Cs4TlI4Cl in No. 79, uniaxially strained by +1.6% along [100], zero transverse strain / PET-OMAD-S (machine-learned potential) (remark: without LO-TO splitting) / highest zone-center phonon frequency: 113 cm⁻¹
ordered Mg0.25Hg0.75S0.5Te0.5 in No. 6, (001) biaxial strain, ε = +1.6% / PBEsol (remark: without LO-TO splitting) / highest zone-center phonon frequency: 341 cm⁻¹
ScVO4 (scandium orthovanadate) in No. 13, -2.4% [010] uniaxial strain / r2SCAN+D3(BJ)-ATM (remark: without LO-TO splitting) / highest zone-center phonon frequency: 871 cm⁻¹ [expt.: unstrained ScVO4 (I41/a): highest zone-centre phonon = 826.1 cm⁻¹ (powder, Raman)]
copper cadmium scandium sulfide (CuCdScS3) in No. 8, at the lattice parameters of CuCdGaS3 / PBEsol (remark: without LO-TO splitting) / highest zone-center phonon frequency: 406 cm⁻¹
scandium sulfide (Sc4S) in No. 166 / PBEsol (remark: without LO-TO splitting) / highest zone-center phonon frequency: 361 cm⁻¹
In3NSb2 in No. 119 / PET-OMAD-S (machine-learned potential) (remark: without LO-TO splitting) / highest zone-center phonon frequency: 346 cm⁻¹
Cs2PbCl6 in P-3m1 / PET-OMat-S (machine-learned potential) (remark: without LO-TO splitting) / highest zone-center phonon frequency: 244 cm⁻¹
Cd2HgSeTe2 in No. 8, under +3.38% shear between [001] and [010] / PBEsol (remark: without LO-TO splitting) / highest zone-center phonon frequency: 175 cm⁻¹
titanium nickel germanide (TiNiGe) in No. 62 / PET-OMAD-S (machine-learned potential) (remark: without LO-TO splitting) / highest zone-center phonon frequency: 311 cm⁻¹
barium cadmium oxide (BaCd2O3) in No. 164 / r2SCAN (remark: without LO-TO splitting) / highest zone-center phonon frequency: 449 cm⁻¹
Ba2AgO2F in No. 166 / HSE06 (remark: without LO-TO splitting) / highest zone-center phonon frequency: 534 cm⁻¹
TaAg2In intermetallic in No. 216 / PET-OMAD-S (machine-learned potential) (remark: without LO-TO splitting) / highest zone-center phonon frequency: 157 cm⁻¹
ordered Zn0.5Hg0.5PbS2 in No. 111 / r2SCAN (remark: without LO-TO splitting) / highest zone-center phonon frequency: 284 cm⁻¹
H2Mg2O3 in No. 164 / rVV10 (remark: without LO-TO splitting) / highest zone-center phonon frequency: 3711 cm⁻¹
yttrium rhodium telluride (YRhTe) in No. 216 / PET-MAD-S 1.6 (machine-learned potential) (remark: without LO-TO splitting) / highest zone-center phonon frequency: 179 cm⁻¹
ordered Cd0.8Zn0.2Se0.4Te0.6 in No. 160 / PBEsol (remark: without LO-TO splitting) / highest zone-center phonon frequency: 192 cm⁻¹
calcium tantalum nitride (Ca3TaN3) in No. 63 / r2SCAN (remark: without LO-TO splitting) / highest zone-center phonon frequency: 803 cm⁻¹
BaPBiO6 in No. 149 / PET-MAD-S 1.6+D3(BJ) (machine-learned potential) (remark: without LO-TO splitting) / highest zone-center phonon frequency: 718 cm⁻¹
ordered Mg0.25Hg0.75Te0.25Se0.75 in No. 8 / PBEsol (remark: without LO-TO splitting) / highest zone-center phonon frequency: 274 cm⁻¹
ordered BeSe0.5Te0.5 in No. 122 / r2SCAN (remark: without LO-TO splitting) / highest zone-center phonon frequency: 568 cm⁻¹
magnesium vanadium oxide (Mg2V3O8) in No. 186, at the lattice parameters of Mg2Mo3O8 / PBEsol (remark: doubtful: the cells may differ in a second way, such as a distortion that only some of them made, so their differences needn't come from the stated change; without LO-TO splitting) / highest zone-center phonon frequency: 708 cm⁻¹
Ta2N in P63/mmc, on the lattice of Mo2N / PET-MAD-S 1.6 (machine-learned potential) (remark: without LO-TO splitting) / highest zone-center phonon frequency: 703 cm⁻¹
Pb6SSe5 in No. 12, +1% (100) biaxial strain, out-of-plane dimension fixed / HSE06 (remark: without LO-TO splitting) / highest zone-center phonon frequency: 161 cm⁻¹
magnesium hafnium carbide (MgHf2C) in No. 166 / PBEsol (remark: without LO-TO splitting) / highest zone-center phonon frequency: 608 cm⁻¹
Al3PAsSb in No. 20, P = 3 GPa / r2SCAN (remark: without LO-TO splitting) / highest zone-center phonon frequency: 442 cm⁻¹
Mo2RuIr5Al4 in I4/mmm, -1.6% uniaxial strain along [100] / PET-MAD-S 1.6 (machine-learned potential) (remark: without LO-TO splitting) / highest zone-center phonon frequency: 405 cm⁻¹
CaAl2C2 in P-3m1 / PET-OMAD-S (machine-learned potential) (remark: without LO-TO splitting) / highest zone-center phonon frequency: 577 cm⁻¹
magnesium zirconium nitride (MgZr3N) in No. 47 / HSE06 (remark: without LO-TO splitting) / highest zone-center phonon frequency: 588 cm⁻¹
Cu10CoNi in I4/mmm, on the lattice of Ir10CoNi / PBEsol (remark: without LO-TO splitting) / highest zone-center phonon frequency: 178 cm⁻¹
GeSeTe in No. 12 / r2SCAN+rVV10 (remark: without LO-TO splitting) / highest zone-center phonon frequency: 228 cm⁻¹
bismuth aluminum oxide (BiAlO3) in No. 148 / HSE06+D3(BJ) (remark: without LO-TO splitting) / highest zone-center phonon frequency: 767 cm⁻¹
lutetium indium tin oxide (Lu2InSn3O6) in No. 12, -3% (010) biaxial strain, out-of-plane dimension fixed / PBEsol (remark: without LO-TO splitting) / highest zone-center phonon frequency: 601 cm⁻¹